formula & space group & system & theory & volume [Å³ per atom] & observed \\
\hline
Cs2AgAuCl6 & I4/mmm & +1.6% uniaxial strain along [001] & PET-OMat-S (machine-learned potential) & 32.6 & unstrained Cs2AgAuCl6 (I4/mmm): volume 29.98 Å³/atom (diffraction) \\
zinc beryllium sulfide (ZnBe$_{2}$S$_{3}$) & No. 9 & - & PET-MAD-S 1.6 (machine-learned potential) & 16.0 & - \\
Co-Ni-Cu compound Co$_{2}$Ni$_{2}$Cu$_{3}$ & No. 44 & [001] axis strained uniaxially by -1% & PBEsol & 10.7 & - \\
Ga3In3P2Sb4 & Cm & +3% biaxial strain in the (001) plane & PET-OMat-S (machine-learned potential) & 31.1 & - \\
ordered TiIn$_{0.5}$Ga$_{0.5}$ & No. 123 & - & PET-OMAD-S (machine-learned potential) & 16.8 & - \\
Nb-Ni compound Nb$_{5}$Ni & No. 65 & - & MACE-MPA-0 (machine-learned potential) & 17.0 & Nb5Ni (Fd-3m): volume 16.44 Å³/atom (diffraction) \\
FrAgSnCl$_{2}$F$_{4}$ & No. 5 & +0.8% equibiaxial strain in (001) & r²SCAN & 25.9 & - \\
Fe$_{2}$Rh$_{8}$Zn$_{2}$SnPb$_{3}$ & No. 139 & - & r²SCAN & 15.5 & - \\
Sc4AuAg2Cd & R-3m & +1% uniaxial strain along [0001] & PBEsol & 19.7 & - \\
ordered Pb$_{2}$Bi$_{2}$Se$_{2.5}$Te$_{2.5}$ & No. 6 & +0.8% equibiaxial strain in (001) & rev-vdW-DF2 & 32.0 & - \\
Pd5Si3 & Cmmm & - & PBEsol & 13.9 & - \\
CBr$_{2}$Se$_{4}$ & No. 33 & under 0.5 GPa & rVV10 & 26.2 & CBr2Se4 (Pna21) at ambient pressure: volume 26.82 Å³/atom (diffraction) \\